| compound | symmetry | system | functional | remark | result | experiment |
|---|---|---|---|---|---|---|
| cubic CoMn(110) surface | Pm$\bar{3}$m | 6.0 Å thick film | DFT-PBEsol | - | mean distance to the nearest neighbour 2.379 Å; distance between the film's outermost nuclei 4.043 Å; shortest distance between two atoms 2.322 Å | - |
| orthorhombic AlGa$_3$InAs$_5$(010) surface | Imm2 | 8.1 Å thick film | DFT-PBEsol | - | ionization energy 4.94 eV | - |
| trigonal ZnCd$_2$S$_3$(11$\bar{2}$0) surface | P3m1 | 4.1 Å thick film | PBE+D3(BJ) | - | ionization energy 6.09 eV | - |
| TiVO4 | Cmmm | neutral O vacancy (next to 2 Ti and 1 V), 24-atom cell, from the pure elements | WC | doubtful: it includes the strain energy of another functional's geometry | defect formation energy 4.44 eV | - |
| Al6PSb2As3 | Pm | - | DFT-r2SCAN | - | volume 24.5 Å³/atom | - |
| tetragonal IrLaSi$_3$ | I4mm | Ba$_{\mathrm{La}}$, 1 out of 5 | DFT-r2SCAN | - | substitution energy 1.64 eV | - |
| IrPd2NiSi2 | P3m1 | (11-20) surface, 7.9 Å film | DFT-PBEsol | - | density of states within about 0.2 eV of the Fermi level 0.542 states/eV per atom | - |
| orthorhombic NbTa$_2$C$_3$(001) surface | Immm | 19.0 Å thick film | DFT (LDA) | - | density of states within about 0.2 eV of the Fermi level 0.393 states/eV per atom | - |
| CoAl2 | - | (001) film, about 8 Å thick, with Ti for the outermost Al | DFT-PBEsol | - | density of states within about 0.2 eV of the Fermi level 1.166 states/eV per atom; spin polarisation near the Fermi level 50.39 %; largest spin moment on one atom 0.810 μB | - |
| rhombohedral cesium dichloroiodide(11$\bar{2}$0) surface | R$\bar{3}$m | 9.0 Å thick film | DFT-PBEsol | - | ionization energy 5.63 eV | - |
| manganese phosphide | - | thin (001)-oriented layer, ~9 Å thick, outermost P replaced by As | DFT-PBEsol | - | mean distance to the nearest neighbour 2.271 Å; height between the outermost atoms 8.660 Å; distance from a replaced site to the nearest atom of the rest of the film 2.420 Å | - |
| rhombohedral Sn$_2$MoS$_6$ | R$\bar{3}$ | atomically thin sheet, number of layers: 2 | rev-vdW-DF2 | doubtful: the cells may differ in a second way, such as a distortion that only some of them made, so their differences needn't come from the stated change | work function 6.04 eV | - |
| monoclinic WTaS$_4$ | C2/m | - | PBE+D3(BJ) | - | lattice constant a 24.58 Å; lattice constant b 3.233 Å; lattice constant c 5.607 Å; density 7.546 g/cm³; mean distance to the nearest neighbour 2.423 Å; β of the conventional cell 103.1 ° | - |
| tetragonal WGeSi | I4mm | Al$_{\mathrm{Ge}}$, 1 out of 9 | optB88-vdW | doubtful: it includes the strain energy of another functional's geometry | substitution energy -0.84 eV | - |
| FeNi2 | I4/mmm | - | DFT-PBE | without LO-TO splitting | top optical phonon 279 cm-1 | - |
| trigonal Cd$_2$STe | P3m1 | In$_{\mathrm{Cd}}$ (next to 3 S and 1 Te), at a (0001) biaxial strain of +3% (ordered structure's axes), site fraction 1/18 | DFT-PBEsol | - | substitution energy 0.43 eV | - |
| FeB-type HfSi | Pnma | - | DFT-PBE | - | density of states within about 0.4 eV of the Fermi level 0.288 states/eV per atom | - |
| B1 aluminum nitride | - | - | DFT (LDA) | - | highest zone-centre vibration of the computed cell 736.5 cm⁻¹ | - |
| rhombohedral NbYC$_2$ | R$\bar{3}$m | neutral V$_{\mathrm{C}}$, supercell of 28 atoms | DFT-PBE | - | density of states within about 0.4 eV of the Fermi level 0.272 states/eV per atom | - |
| monoclinic Ti$_2$ZrHfO$_8$ | Pm | - | GLLB-SC | - | calculated band gap 5.07 eV | - |
| Cu2Sb-type MnAlGe | P4/nmm | (001) surface, 5.8 Å film | DFT (LDA) | - | work function 4.78 eV | - |
| hexagonal Ag$_2$Ba$_2$CS | P$\bar{6}$m2 | N$_{\mathrm{C}}$, 1 out of 4 | PET-MAD-S 1.6 (machine-learned potential) | - | substitution energy -2.71 eV | - |
| Ge4STeSe2 | Pm | - | DFT (LDA) | doubtful: it includes the strain energy of another functional's geometry | energy of mixing from Ge4SSe3 and Ge4STe3 in the Pm structure 17.16 meV/atom | - |
| orthorhombic Mo$_2$WTa$_3$ | Amm2 | neutral V$_{\mathrm{Ta}}$ (next to 4 Mo, 8 Ta and 2 W), supercell of 24 atoms | DFT-r2SCAN | - | density of states within about 0.4 eV of the Fermi level 0.741 states/eV per atom | - |
| rhombohedral InScN$_2$(11$\bar{2}$0) surface | R$\bar{3}$m | 6.5 Å thick film | MACE-MPA-0+D3(BJ) (machine-learned potential) | - | surface energy 2.15 J/m2 | - |
| rock-salt zirconium nitride | Fm$\bar{3}$m | Hf$_{\mathrm{Zr}}$, 1 out of 16 | DFT-r2SCAN | - | density of states within about 0.4 eV of the Fermi level 0.309 states/eV per atom | - |
| tetragonal AlTlSe$_2$ | I4/mcm | - | DFT-PBEsol | - | volume 25.2 Å³/atom | - |
| MoSSe | P63mc | sheet, 3 layers | DFT (LDA) | doubtful | electron affinity 3.90 eV | - |
| HfMoN2 | P-6m2 | (11-20) surface, 5.4 Å film | AM05 | - | density of states within about 0.2 eV of the Fermi level 0.250 states/eV per atom | - |
| cubic gallium phosphide | - | neutral V$_{\mathrm{P}}$, 32-atom host supercell, Ga-rich regime | DFT-PBEsol | - | defect formation energy 2.77 eV | - |
| orthorhombic Hg$_2$SeTe(110) surface | Pmc2$_1$ | 11.6 Å thick film | DFT (LDA) | doubtful: it includes the strain energy of another functional's geometry | surface energy 0.22 J/m2 | - |
| wurtzite gallium nitride(10$\bar{1}$0) surface | - | 8.3 Å thick film | DFT-PBEsol | - | electron affinity 4.11 eV | electron affinity 4.06 eV ((10-10) face, scanning tunnelling spectroscopy in vacuum) |